{"formula": "TaV₅C₆ (tantalum vanadium carbide)", "sg": "C2/m", "xc": "HSE06", "remark": "doubtful: it includes the strain energy of another functional's geometry", "ΔHf [eV atom⁻¹]": -0.56}
{"formula": "beta-NaFeO2-type ZnGeN₂", "xc": "PBEsol", "a-axis lattice constant [Å]": 5.459, "cell parameter along the b axis [Å]": 6.420, "length of lattice vector c [Å]": 5.197, "calculated density [g cm⁻³]": 6.054, "⟨dNN⟩ [Å]": 1.906, "minimum nearest-neighbour distance [Å]": 1.867, "measured": "a = 5.467, b = 6.446, c = 5.191 Å (powder XRD, on the paper's own axes)"}
{"formula": "ZrTi2Te6", "sg": "P-31m", "case": "Mo substituting for Ti, 1 in 6", "xc": "rev-vdW-DF2", "density of states within about 0.4 eV of the Fermi energy [states/eV per atom]": 0.557}
{"formula": "W-Al compound WAl₅", "sg": "P6₃22", "case": "La_W defect, 1 of 8 replaced", "xc": "LDA", "density of states within about 0.4 eV of the Fermi energy [states/eV per atom]": 0.310}
{"formula": "Ta-Nb compound TaNb₇", "sg": "I4/mmm", "case": "neutral Ta_Nb defect (site 1 of 3), 32-atom supercell, Ta-rich conditions", "xc": "r2SCAN", "formation energy [eV]": 0.00}
{"formula": "Ni2Pd2Cu", "sg": "Cmcm", "xc": "optB86b-vdW", "density of states within about 0.4 eV of the Fermi energy [states/eV per atom]": 1.319, "spin polarization around the Fermi energy [%]": -47.42, "maximum site-projected spin moment [μB]": 0.734}
{"formula": "Cr₃C₂ (chromium carbide)", "sg": "R3̄c", "case": "(0001) surface plane, 4.5-Å-thick slab", "xc": "LDA", "work function φ [eV]": 5.82}
{"formula": "Cs₃K₂AuAs₂ (cesium potassium gold arsenide)", "sg": "R3̄m", "case": "(112̄0) surface plane, 11.9-Å-thick slab", "xc": "r2SCAN", "CBM depth below vacuum [eV]": 1.53}
{"formula": "RbHS", "sg": "R3m", "case": "Ra_Rb defect, 1 of 12 replaced", "xc": "r2SCAN+D3(BJ)+SOC", "remark": "doubtful: it includes the strain energy of another functional's geometry", "substitutional energy [eV]": 0.52}
{"formula": "In₂Ga₄AlSb₇ (indium gallium aluminum antimonide)", "sg": "Imm2", "case": "Se_Sb defect (next to 1 Ga and 3 In), 1 of 14 replaced", "xc": "HSE06", "remark": "doubtful", "substitutional energy [eV]": 0.04}
{"formula": "InGa₃Sb₄ (indium gallium antimonide)", "sg": "R3m", "case": "neutral In_Ga defect (site 6 of 6), 48 atoms per supercell, pure elements as reference", "xc": "SOGGA", "remark": "doubtful: it includes the strain energy of another functional's geometry", "formation energy [eV]": 0.09}
{"formula": "Ta-Nb-Mo compound TaNb₂Mo₃", "sg": "Pmma", "case": "(100) surface plane, 9.1-Å-thick slab", "xc": "HSE12s+SOC", "remark": "doubtful: it includes the strain energy of another functional's geometry", "γ_surf [J/m²]": 2.76}